Computed values

formula; space group; method; result; experiment
fluorite CdF2; #225; SevenNet-0 (machine-learned potential); mean atomic volume 13.7 Å³ per atom; volume = 13.03 Å³/atom (diffraction)
rhombohedral TiSc2SrO6; #155; LDA; effective mass of electrons 1.06 m0; -